With HISS, we obtain for trigonal lead cadmium tin sulfide PbCdSnS3 [P3m1, #156] (+0.75% (0001) biaxial strain) a calculated bandgap energy of 1.1 eV.
Calculations on monoclinic Ga2B2As2PSb [P2, #3] with DFT-LDA (remark: without LO-TO splitting) yield an ω_max(Γ) of 621 cm⁻¹.
Calculations on orthorhombic Nb2MoAl9 intermetallic [Fmmm, #69] with MS2 (remark: doubtful: it includes the strain energy of another functional's geometry) yield a formation energy referenced to the I4/mmm phases of NbAl3 and MoAl3 of -4.887 meV per atom.
Calculations on tetragonal sodium strontium bismuth fluoride Na2SrBiF [P4/mmm, #123] with AK13 yield an electron effective mass of 0.31 m_e.
With SOGGA, we obtain for marshite (CuI) a formation enthalpy of -0.3 eV per atom. Measurements on it find a formation enthalpy of -67.8 kJ/mol (298.15 K).
With r²SCAN+rVV10, we obtain for TiHfSSe3 [P3m1] (at 1 GPa) an electronic DOS in a window of about ±0.2 eV centered on the Fermi energy of 0.104 states/eV per atom.
With r²SCAN, we obtain for hexagonal HfNb2 intermetallic [P-62m, #189] an average volume per atom of 20 Å³/atom.
Calculations on orthorhombic nickel tantalum antimonide Ni6TaSb [Cmmm, #65] (constrained to the Ni6BiSb lattice) with HSE (remark: doubtful: it relaxed to a cell whose proportions differ from the given one's by over 8%; without LO-TO splitting) yield an ω_max(Γ) of 237 cm⁻¹.
Calculations on monoclinic ordered Hf0.5Ti0.5Ge [P2/m, #10] with GGA-PBEsol yield an average volume per atom of 17 Å³/atom.
Calculations on monoclinic Nb2V2CN3 [Pm, #6] with r²SCAN+rVV10 (remark: doubtful: it includes the strain energy of another functional's geometry) yield a formation enthalpy of -1.1 eV per atom.
Calculations on rhombohedral zirconium molybdenum nitride Zr3Mo3N4 [R32, #155] with GGA-PBEsol yield a calculated bandgap energy of 0.0 eV.
With LAK, we obtain for hexagonal PdCu3 intermetallic [P6_3/mmc, #194] an average volume per atom of 13 Å³/atom. Measurements on PdCu3 (P4/mmm) find a volume of 12.50 Å³/atom (diffraction).
With r²SCAN, we obtain for orthorhombic ordered Sr0.5Ca0.5HfO3 [Imm2, #44] an electron effective mass of 0.67 m_e.
Calculations on tetragonal MgTi2Cr intermetallic [P4/mmm, #123] with LAK yield a formation enthalpy of 0.2 eV per atom.
With HSE12, we obtain for tetragonal iron aluminum silicide Fe3Al2Si [P4/mmm, #123] a calculated bandgap energy of 0.0 eV.
With r²SCANh, we obtain for Cs3Rb5S4 [Pm] a calculated minimum direct band gap of 3.041 eV.
With r²SCANh, we obtain for tetragonal tin carbide SnC [P4_2/mnm, #136] (uniaxially strained by +0.5% along [001]) a calculated bandgap energy of 1.8 eV.
Calculations on orthorhombic Al3As2P [Imm2, #44] with r²SCAN yield a lowest Γ-point phonon frequency excluding acoustic modes (imaginary reported as negative) of 104.0 cm⁻¹.
With HSE06+D3(BJ), we obtain for monoclinic ordered SbSe0.5S1.5 [Cm, #8] an electron effective mass of 0.24 m_e.
Calculations on cubic Mn2RhIn intermetallic [F-43m, #216] with GGA-PBEsol (remark: not the ground state) yield a magnetic moment of 1.9 Bohr magnetons per atom.
Calculations on NbAu4 [I4/m] (-1.6% uniaxial strain along [001]) with HSE (remark: without LO-TO splitting) yield an ω_max(Γ) of 164 cm⁻¹.
Calculations on SrLaAg2As2 [P-3m1] with vdW-DF3-opt2 yield a formation enthalpy of -0.8 eV per atom.
Calculations on A15 V3Al with LDA (VWN) yield a magnetic moment of 0.0 Bohr magnetons per atom.
With r²SCAN, we obtain for CsNa2RhCl6 [R-3] (on the lattice of CsAg2RhCl6) an average nearest-neighbour interatomic distance of 2.550 Å and an avg. NN distance at the Na site (6 neighbors) of 2.776 Å.